Computed values

1. L21 Fe2TiSi, temperature: 300, doping: 20: r²SCAN conductivity mass with 10²⁰ electrons per cm³ at 300 K 1.89 mₑ, complexity factor with 10²⁰ electrons per cm³ at 300 K 9.1, peak power factor with electrons at 300 K for 10 fs 46.4 μW/(cm K²), peak power factor with electrons at 300 K for 10 fs along the best axis 46.4 μW/(cm K²), ratio of the best axis's peak power factor with electrons at 300 K to the worst axis's at that doping 1.0, conductivity mass with 10²⁰ holes per cm³ at 300 K 0.68 mₑ
2. tetragonal YSi3 (No. 139): PBEsol calculated band gap 0.00 eV
3. cubic Ni7Ge (No. 225): r²SCAN largest atomic moment 0.88 μB, magnetisation 0.51 T, size of the spin polarisation at Fermi level 68 %, lead of parallel spins over the best other order 33 meV per magnetic atom
4. monoclinic K2MgHfO4 (No. 10): r²SCAN bulk modulus 103 GPa
5. rhombohedral ordered Mg0.5Hg0.5Se0.5S0.5 (No. 160): the study of doping limits (r²SCAN+rVV10, against HSE06's band edges) n-type doping limit below the conduction-band bottom -0.19 eV, p-type doping limit above the valence-band top -0.37 eV, lower doping limit -0.37 eV
6. AlB2-type TiB2, (11-22) surface plane: PBEsol work function 4.38 eV; vs experiment: TiB2 (P6/mmm): work function 3.95 eV (Richardson constant 35 A/cm2/K2, thermionic emission)
7. CdGeO3 ilmenite: DD-r²SCANH with spin-orbit coupling excess of the least direct gap over the band gap by DD-r2SCANH 0.15 eV
8. InGa31O48 (P1), (210) surface: r²SCAN surface energy 1.37 J/m²
9. ZnSbO2Cl (P21/m), atoms: as cut: G0W0 from r²SCAN calculated band gap by G0W0 4.61 eV
10. triclinic Li6Mn2O7 (No. 2): r²SCAN+U shear modulus 81 GPa, Young's modulus 195 GPa
11. triclinic Ag9Si2O8(NO3) (No. 1): r²SCAN volume 13.9 Å³ per atom
12. trigonal GdHf2N3 (No. 164): r²SCAN magnetic moment 0.00 μB per atom
13. rhombohedral Mg3InGaO6 (No. 160): HSE06 calculated band gap 3.79 eV
14. orthorhombic ZrGeTe4 (No. 36): rev-vdW-DF2 volume 29.6 Å³ per atom; vs experiment: volume 29.04 Å³/atom (150 K, diffraction)
15. monoclinic Na5AgGe2S7 (No. 15): r²SCAN magnetic moment 0.00 μB per atom
16. triclinic Y6Bi17VO36 (No. 1): r²SCAN shear modulus 26 GPa, Young's modulus 68 GPa
17. orthorhombic Ba2CoO4 (No. 62): HSE06 calculated least direct gap 3.19 eV
18. monoclinic V15WC8 (No. 8): r²SCAN formation energy -0.54 eV per atom
19. rhombohedral Mo7Cr (No. 166), (01-12) surface plane: r²SCAN work function 4.58 eV
20. rhombohedral ordered Mg0.5Zn0.5TiO3 (No. 146), (10-17) surface plane: r²SCAN+rVV10 surface energy 1.27 J/m²
21. tetragonal CaRh2B2 (No. 139): r²SCAN magnetic moment 0.00 μB per atom
22. orthorhombic Fe2Co5Ni5 (No. 25): r²SCAN formation energy -0.07 eV per atom
23. monoclinic Th3BSe2 (No. 12): HSE06 with spin-orbit coupling calculated band gap 0.00 eV
24. orthorhombic Sc5As3 (No. 62): r²SCAN+rVV10, from the elastic constants longitudinal sound speed of a polycrystal 5.86 km/s, shear sound speed of a polycrystal 3.30 km/s, Debye temperature from the elastic constants 404 K
25. Y12Cu5Sb (Immm): r²SCAN shear modulus 24 GPa, Young's modulus 64 GPa
26. trigonal Mg3As2: HSE06 calculated band gap 1.54 eV; vs experiment: Mg3As2 (cubic, Ia-3): band gap 2.6 eV
27. calcium ferrite-type SrSc2O4: DD-r²SCANH with spin-orbit coupling calculated band gap 6.18 eV
28. hexagonal Rh3BSb (No. 176): r²SCAN bulk modulus 148 GPa
29. trigonal ordered CdSe0.8S0.2 (No. 156), (10-11) surface plane: r²SCAN+rVV10 (remark: perhaps lowered by a distortion) surface energy 0.52 J/m²
30. monoclinic Sc5ZrN4 (No. 12): r²SCAN+rVV10 formation energy -1.76 eV per atom
31. C15 SrRh2, (111) surface plane: r²SCAN adsorption energy of H by r2SCAN -0.83 eV, adsorption energy of CO by r2SCAN -3.36 eV, adsorption energy of H less that of CO by r2SCAN 2.53 eV
32. cubic ordered Mg0.125Cd0.875Te (No. 216), neutral V_Cd, Cd-rich conditions: r²SCAN+rVV10 formation energy 2.86 eV